Calculated properties

r²SCAN run on InCu2ScO4 [No. 12], uniaxial [001] strain of -1.5% finished: atomic volume = 13.2 Å³/atom
PET-OMat-S (machine-learned potential) run on ordered MnSi0.25Ge0.75 [No. 146], -1.5% (11-20) biaxial strain finished: strain energy = 4.443 meV/atom, average in-plane normal stress (+ tensile, − compressive) = -3.709 GPa
GGA-PBEsol run on Ge5Si [Imm2], +1% biaxial strain in the (001) plane finished: longest Ge bond length in the first coordination shell = 2.472 Å, strain along the (001) plane normal = -0.778 %
PBE+D3(BJ) run on Ga6TeSe2S3 [No. 8] finished: reciprocal of the direction-averaged inverse hole effective mass = 0.311 m0
SevenNet-0+D3(BJ) (machine-learned potential) run on In2Ga2PSbAs2 [C2], +1.5% uniaxial strain along [010], other dimensions held finished: strain energy = 1.440 meV/atom, uniaxial normal stress (compression negative) = 1.170 GPa
HSE06@PBE run on CaRbBr2I [No. 51], uniaxial [001] strain of +1.2% finished: theoretical band gap = 4.35 eV
GGA-PBEsol run on Al2Sc2YN5 [No. 166], R3m atomic arrangement with 40% mixed pairs finished: energy measured from that of the R3m ordering with an unlike-pair fraction of 20% = -8.150 meV/atom
GGA-PBEsol run on potassium azide [No. 123], in the RbN3 lattice (remark: doubtful) finished: reciprocal of the direction-averaged inverse hole effective mass = 2.297 m0
GGA-PBE run on Zr2As3PS12 [No. 6], under +2.25% shear between [001] and [010] finished: theoretical lowest direct bandgap = 1.113 eV
MACE-MPA-0 (machine-learned potential) run on lead metaniobate [No. 146] finished: heat of formation = -2.47 eV per atom
PET-OMAD-S (machine-learned potential) run on ZnCd2S2Se [No. 156] finished: heat of formation = -0.63 eV per atom
GFN1-xTB (tight binding) run on TiW2NbS8 [P3m1], +1% biaxial strain in the (0001) plane finished: D(E) averaged from about 0.4 eV below to about 0.4 eV above EF = 0.488 states/eV per atom, strain energy = 2.207 meV/atom, average in-plane normal stress (+ tensile, − compressive) = 1.889 GPa
GGA-PBEsol run on RuCo2NiSi8 [Cm], at 4 GPa finished: atomic volume = 13.0 Å³/atom
GGA-PBE run on CuInTe2 [C2/m], -1% biaxial strain in the (100) plane finished: longest In bond length in the first coordination shell = 3.071 Å, strain along the (100) plane normal = 1.265 %
GGA-PBE run on PdFeB2 [No. 119] finished: magnetization M = 0.21 μB/atom
r²SCAN run on ZnPtO2 [No. 129] finished: theoretical lowest direct bandgap = 1.069 eV
PW91 run on Hf2Nb2VN5 [I4/mmm] (remark: doubtful: it includes the strain energy of another functional's geometry) finished: heat of formation = -1.50 eV per atom
CHGNet 0.3.0+D3(BJ) (machine-learned potential) run on chalcopyrite copper gallium sulfide [No. 122] finished: atomic volume = 18.2 Å³/atom [lab value: volume 18.75 Å³/atom (diffraction)]
GGA-PBE run on Ge3C [No. 186], +2.25% (0001) biaxial strain finished: atomic volume = 18.5 Å³/atom
GGA-PBEsol run on In4Te2SeS, two-dimensional (2D) nanosheet finished: heat of formation = -0.35 eV per atom
GGA-PBE run on rock-salt scandium arsenide finished: D(E) averaged from about 0.2 eV below to about 0.2 eV above EF = 0.134 states/eV per atom, G_VRH = 54.27 GPa, E_Hill = 134.4 GPa, stiffness matrix element C11 = 192.3 GPa, stiffness matrix element C12 = 32.20 GPa, stiffness matrix element C44 = 41.64 GPa
GFN1-xTB (tight binding) run on SnGe5 [No. 12], -0.5% (001) biaxial strain finished: strain energy = 0.437 meV/atom, average in-plane normal stress (+ tensile, − compressive) = -0.555 GPa
PET-OMat-S (machine-learned potential) run on CoMgF4 [No. 65] finished: bulk modulus B = 96 GPa
PET-OMAD-S (machine-learned potential) run on In2AuPd2Ag [No. 156], +1.6% (11-20) biaxial strain finished: strain energy = 4.552 meV/atom, average in-plane normal stress (+ tensile, − compressive) = 2.554 GPa